Simulation summary

Task: estimate the HSE06+D3(BJ) result for ZrNbSn2S8 (Pm, no. 6).
Answer: computed band-gap energy 0.00 eV

Task: estimate the HSE result for La2Cu2AlGa5 (Amm2, no. 38) (uniaxial strain ε = -2.4% along [001]).
Answer: computed band-gap energy 0.00 eV

Task: estimate the GGA-PBEsol result for Na2Li4Ac2BiSb3 (Cm).
Answer: computed band-gap energy 0.30 eV

Q: What does HSE give for ZnHgAs2P2 (P1, no. 1) (C2 configuration, 67% heteroatomic pairs) (remark: doubtful)?
A: The computed band-gap energy is 0.64 eV.

Q: What does DD-RSH-CAM give for C18H16N4O2 (P-1) (at 6 GPa)?
A: The computed band-gap energy is 3.10 eV.

Task: estimate the GGA-PBEsol result for Sn2InTe4 (P2/m, no. 10).
Answer: computed band-gap energy 0.00 eV

Task: estimate the r²SCAN result for NiTe2 (Pa-3).
Answer: computed band-gap energy 0.00 eV
Experiment gives NiTe2 (P-3m1) a band gap of 0 eV (a metal, no gap).

Task: estimate the HSE result for t-zirconia (shear strain of +2.25% between the [100] and [001] directions).
Answer: computed band-gap energy 5.75 eV
Experiment gives unstrained ZrO2 (tetragonal, P42/nmc) a band gap of 5.8 eV.

Q: What does GGA-PBEsol give for CaTi2In4 (I4/mmm, no. 139)?
A: The computed band-gap energy is 0.00 eV.

Task: estimate the evGW0@r2SCAN result for a 2D sheet of magnesium chloride (MgCl2) (remark: doubtful).
Answer: computed band-gap energy 10.30 eV

Q: What does optB88-vdW give for Ir3CuZn4 (Fmmm, no. 69)?
A: The computed band-gap energy is 0.00 eV.

Task: estimate the GGA-PBEsol result for Ag3TaSSe3 (R3m) (+1% biaxial strain in the (11-20) plane).
Answer: computed band-gap energy 1.44 eV